DFT results

* Cs2In2As2O (space group C2/m), Se substituting for As, 1 in 8: r2SCAN unit-cell edge length a 13.12 Å, length of lattice vector b 4.494 Å, lattice parameter c 8.467 Å, average distance from the dopant site to its 3 nearest neighbors 2.808 Å, relative change in volume per atom 0.916 %
* rhombohedral AuIn4Sb (11-20) surface (space group No. 166), 4.6 Å thick: r2SCAN (remark: doubtful) N(E) within ~0.2 eV of EF 0.395 states/eV per atom
* orthorhombic ditantalum silicide (100) surface (space group No. 62), 6.7 Å thick: PBEsol surface energy per unit area 3.43 J/m^2
* cubic CoGeMn2 (space group No. 216), substitutional chromium impurity at the germanium site, substitution level 1/8: r2SCAN (remark: doubtful) substitutional energy 0.07 eV
* cubic AgGaInLa (110) surface (space group No. 216), 5.0 Å thick: HSE06 (remark: doubtful: it includes the strain energy of another functional's geometry) surface energy per unit area 0.75 J/m^2
* orthorhombic Al3As2Sb (space group No. 31): mTASK computed maximum gap around the Fermi energy 1.741 eV, computed HOMO-LUMO energy gap ΔEHL 1.741 eV
* orthorhombic C2Nb3Ta (010) surface (space group No. 31), 10.9 Å thick: HSE06 (remark: doubtful: it includes the strain energy of another functional's geometry) surface energy per unit area 3.53 J/m^2
* monoclinic CoNi2Pt3 (100) surface (space group No. 12), 6.5 Å thick: PBEsol+SOC N(E) within ~0.2 eV of EF 1.555 states/eV per atom, largest local magnetic moment (spin contribution) 2.004 μB, highest atom-resolved orbital moment mL in absolute value 0.132 μB
* Pt2Al3, (11-20) film, about 8 Å thick, with Ge for the outermost Al: HLE17 N(E) within ~0.2 eV of EF 0.351 states/eV per atom
* Cu2SnTeS2 (space group Cc): PBEsol energy of mixing ΔE_mix (reference states: Cu2SnS3 and Cu2SnTe3, both in space group Cc) 16.91 meV atom⁻¹
* tetragonal Nb5TaW2 (100) surface (space group No. 139), 11.4 Å thick: PBEsol N(E) within ~0.2 eV of EF 1.040 states/eV per atom
* tetragonal Al11Cu5 (space group No. 99), substitutional platinum impurity at the copper site (site 2 of 5), 10% Pt-doped: PBEsol N(E) within ~0.4 eV of EF 0.344 states/eV per atom
* orthorhombic vanadium monoboride (space group No. 62): r2SCAN volume per atom 9.0 Å³ per atom [experiment: VB (Cmcm): volume 9.16 Å³/atom (295 K, diffraction)]
* hexagonal Fe3Sn (space group No. 194), substitutional gallium impurity at the iron site, substitution level 1/18: PBEsol N(E) within ~0.4 eV of EF 0.829 states/eV per atom, spin polarization around the Fermi energy -26.51 %, total magnetization of the cell 37.19 μB, largest local magnetic moment (spin contribution) 2.318 μB
* orthorhombic Br2LuS2Sc (space group No. 25), nanosheet, 2 layers thick: rVV10 energy of cleavage 0.29 J/m^2
* cubic HfRh2Zn (space group No. 225), neutral zinc vacancy, pure-element reservoirs, 32-atom supercell: HSE06 (remark: doubtful: it includes the strain energy of another functional's geometry) defect formation energy 2.69 eV
* monoclinic HfNb2Se6Te2Zr (space group No. 6): rVV10 enthalpy of formation -0.89 eV atom⁻¹
* orthorhombic Al2Co10Mo2NbTa (space group No. 44): r²SCAN+rVV10 enthalpy of formation -0.01 eV atom⁻¹
* orthorhombic tellurium dioxide (010) surface (space group No. 43), 10.6 Å thick: PBEsol+D3(BJ) conduction band minimum below the vacuum level 2.15 eV
* cubic AsFe3 (111) surface (space group No. 221), 8.3 Å thick: HSE06 (remark: doubtful) E_vac − EF 4.51 eV
* SrCuGa2Al (space group I-4m2), (100) surface, 4.2 Å film: MS-B86bl (remark: doubtful: it includes the strain energy of another functional's geometry) surface energy per unit area 0.91 J/m^2
* Co (space group P6/mmm), (10-10) surface, 11.2 Å film: HSE06 largest local magnetic moment (spin contribution) 2.119 μB
* GdOCl (space group P4/nmm), (100) surface, 5.8 Å film: HSE03 net magnetization 2.33 Bohr magnetons per atom
* tetragonal O6TiZr2 (100) surface (space group No. 136), 9.5 Å thick: r2SCAN surface energy per unit area 1.14 J/m^2